Simulation summary

NbOCl3 [P-421m], N substituting for O, 12.5% N
functional: rev-vdW-DF2
computed maximum gap around the Fermi energy: 1.756 eV
computed electronic gap between occupied and empty levels: 0.000 eV

Bi4GeTe7 [P-3m1]
functional: PBE0@PBE
computed maximum gap around the Fermi energy: 1.204 eV
computed electronic gap between occupied and empty levels: 1.204 eV
expt.: band gap 0.17 eV (layered, alternating Bi2Te3 quintuple and GeBi2Te4 septuple layers, PbBi4Te7 type, single crystal, 23 K, ARPES)

GeSi2N4 [P21/m], neutral Si-on-Ge antisite, 28-atom cell
functional: GFN1-xTB (tight binding)
computed maximum gap around the Fermi energy: 3.743 eV
computed electronic gap between occupied and empty levels: 3.743 eV

MgS2Se2Zn3 [P3m1]
functional: HSE06+D3(BJ)
computed maximum gap around the Fermi energy: 2.728 eV
computed electronic gap between occupied and empty levels: 2.728 eV

LuIn2GaO6 [R3], neutral In-on-Ga antisite, 40-atom cell
functional: HSEsol
computed maximum gap around the Fermi energy: 3.386 eV
computed electronic gap between occupied and empty levels: 3.386 eV

Zn4S3Se [Pmm2], Bi substituting for Se, 1 in 4
functional: DFT-PBEsol
remark: doubtful: the moment doesn't fit the electron count, so bands are partly filled on this k-mesh
computed maximum gap around the Fermi energy: 0.548 eV
computed electronic gap between occupied and empty levels: 0.000 eV

CCsN [Amm2], C(N)^{0}, 36-atom cell
functional: HSE06@PBE
computed maximum gap around the Fermi energy: 2.889 eV
computed electronic gap between occupied and empty levels: 2.380 eV
cell spin magnetic moment: 1 μB
maximum local spin moment: 0.189 μB

NbO8TaY2 [C2], V(O)^{0} (site 3 of 4), 24-atom cell
functional: HSE06@PBE
computed maximum gap around the Fermi energy: 3.507 eV
computed electronic gap between occupied and empty levels: 1.936 eV

moissanite-6H (CSi), P(C) (site 2 of 3), 1 in 24
functional: WC
computed maximum gap around the Fermi energy: 0.873 eV
computed electronic gap between occupied and empty levels: 0.000 eV
expt.: undoped CSi (6H, P63mc): band gap 2.86 eV (300 K)

GeSi2O6 [C2]
functional: DFT (LDA)
computed maximum gap around the Fermi energy: 5.201 eV
computed electronic gap between occupied and empty levels: 5.201 eV

B1 FLi, S(F), 1 in 27
functional: WC
computed maximum gap around the Fermi energy: 6.044 eV
computed electronic gap between occupied and empty levels: 0.000 eV
expt.: undoped FLi (Fm-3m): band gap 14.2 eV (bulk)

HfO8Ti3 [C222], V(Ti)^{0} (site 1 of 2), 36-atom cell
functional: HSE03
computed maximum gap around the Fermi energy: 2.494 eV
computed electronic gap between occupied and empty levels: 0.103 eV
cell spin magnetic moment: 4 μB
maximum local spin moment: 0.963 μB

S3SbTl3 [R3m], V(Tl)^{0}, 28-atom cell
functional: DFT-PBE
computed maximum gap around the Fermi energy: 1.590 eV
computed electronic gap between occupied and empty levels: 0.000 eV
expt.: undoped S3SbTl3 (R3m): band gap 1.48 eV (direct)

cubic perovskite F3KZn [Pm-3m], Ag(Zn), 1 in 8
functional: DFT-PBE
computed maximum gap around the Fermi energy: 2.817 eV
computed electronic gap between occupied and empty levels: 0.000 eV

In3GaSe3S [P3m1], under -1.5% of biaxial strain in the (0001) plane (on the ordered crystal's own axes)
functional: revTPSS
computed maximum gap around the Fermi energy: 0.930 eV
computed electronic gap between occupied and empty levels: 0.930 eV

β-F2Pb, Si(Pb), 1 in 8
functional: DFT-HSE06
computed maximum gap around the Fermi energy: 3.890 eV
computed electronic gap between occupied and empty levels: 3.890 eV
expt.: undoped F2Pb (CaF2 type, Fm-3m): band gap 5.0 eV (approximate)

Li4Cl3Br [Cmmm], neutral Br vacancy, 32-atom cell
functional: DFT-PBE
computed maximum gap around the Fermi energy: 3.321 eV
computed electronic gap between occupied and empty levels: 0.631 eV

HfSSe, free-standing 2D crystal
functional: DFT-PBE
computed maximum gap around the Fermi energy: 0.860 eV
computed electronic gap between occupied and empty levels: 0.860 eV

rock-salt ClNa, Br(Cl), 1 in 16
functional: PBE+D3
computed maximum gap around the Fermi energy: 5.162 eV
computed electronic gap between occupied and empty levels: 5.162 eV
expt.: undoped ClNa (Fm-3m): band gap 9.0 eV (approximate value)

As4Ga5P [Cm]
functional: HSE06@PBE
computed maximum gap around the Fermi energy: 1.477 eV
computed electronic gap between occupied and empty levels: 1.477 eV
expt.: GaP0.2As0.8 (alloy, F-43m): band gap 1.65 eV (300 K, direct, electroreflectance)

willemite-II N4Si3 [I-43d], V(Si)^{0}, 28-atom cell
functional: rSCAN
computed maximum gap around the Fermi energy: 3.405 eV
computed electronic gap between occupied and empty levels: 0.437 eV
expt.: undoped N4Si3 (cubic spinel, Fd-3m): band gap 4.8 eV (powder, soft X-ray absorption and emission spectroscopy)

MgZn4Se3Te2 [Cm], As substituting for Se (next to 4 Zn), 6.67% As
functional: DFT-r2SCAN
computed maximum gap around the Fermi energy: 1.763 eV
computed electronic gap between occupied and empty levels: 0.000 eV

MgZnO2 [P3m1], neutral Zn vacancy, 36-atom cell
functional: DFT-r2SCAN
computed maximum gap around the Fermi energy: 2.298 eV
computed electronic gap between occupied and empty levels: 0.000 eV
expt.: Mg0.5Zn0.5O (alloy): band gap 4.5 eV (film)

MgO4Zn3 [Pm-3m], F(i)^{0}, 32-atom cell
functional: PBEsol+D3
computed maximum gap around the Fermi energy: 0.860 eV
computed electronic gap between occupied and empty levels: 0.860 eV
expt.: Mg0.25Zn0.75O (alloy, wurtzite, P63mc): band gap 3.8 eV (film, 300 K, optical absorption)

WSe2, neutral Se vacancy in a sheet, 36-atom cell
functional: GFN1-xTB (tight binding)
computed maximum gap around the Fermi energy: 1.319 eV
computed electronic gap between occupied and empty levels: 1.319 eV

GaInN2 [P3m1], under +0.75% of biaxial strain in the (0001) plane (on the ordered crystal's own axes)
functional: DFT (LDA)
computed maximum gap around the Fermi energy: 0.450 eV
computed electronic gap between occupied and empty levels: 0.450 eV
expt.: In0.5Ga0.5N (alloy, wurtzite, P63mc): band gap 1.75 eV (film, 295 K, optical absorption)

Mo3S2Se6W [P3m1]
functional: HSE06@PBE
computed maximum gap around the Fermi energy: 1.061 eV
computed electronic gap between occupied and empty levels: 1.061 eV

w-AlN
functional: PBEsol+D3
computed maximum gap around the Fermi energy: 4.161 eV
computed electronic gap between occupied and empty levels: 4.161 eV
expt.: band gap 6.23 eV (300 K)

AlB2GaN4 [Amm2]
functional: DFT-r2SCAN
computed maximum gap around the Fermi energy: 3.660 eV
computed electronic gap between occupied and empty levels: 3.660 eV

BiSb3Se2Te4 [Cm]
functional: r2SCANh
computed maximum gap around the Fermi energy: 0.531 eV
computed electronic gap between occupied and empty levels: 0.531 eV

beta-Ge3N4 [P6_3/m]
functional: PBE+D3
computed maximum gap around the Fermi energy: 1.735 eV
computed electronic gap between occupied and empty levels: 1.735 eV

N3NaSi2 [Cm], V(N)^{0} (3-fold site), 36-atom cell
functional: DFT-r2SCAN
computed maximum gap around the Fermi energy: 1.798 eV
computed electronic gap between occupied and empty levels: 1.149 eV